We ran r²SCAN on ordered Zr₀.₅Ti₀.₅O₂ in P2₁/m, No. 11 (at 9 GPa) and found that its computed band gap is 3.32 eV. Experimentally, Zr0.5Ti0.5O2 (alloy, Pbcn) at ambient pressure has a band gap of 3.65 eV (diffuse reflectance at room temperature).
We ran WC on AlFeMnAs in P2₁, No. 4 (+2% strain along [100], no Poisson relaxation) and found that its density of states within about 0.2 eV of the Fermi level is 0.601 states/eV per atom, its spin polarisation near the Fermi level is -55.94 % and its largest spin moment on one atom is 2.075 μB.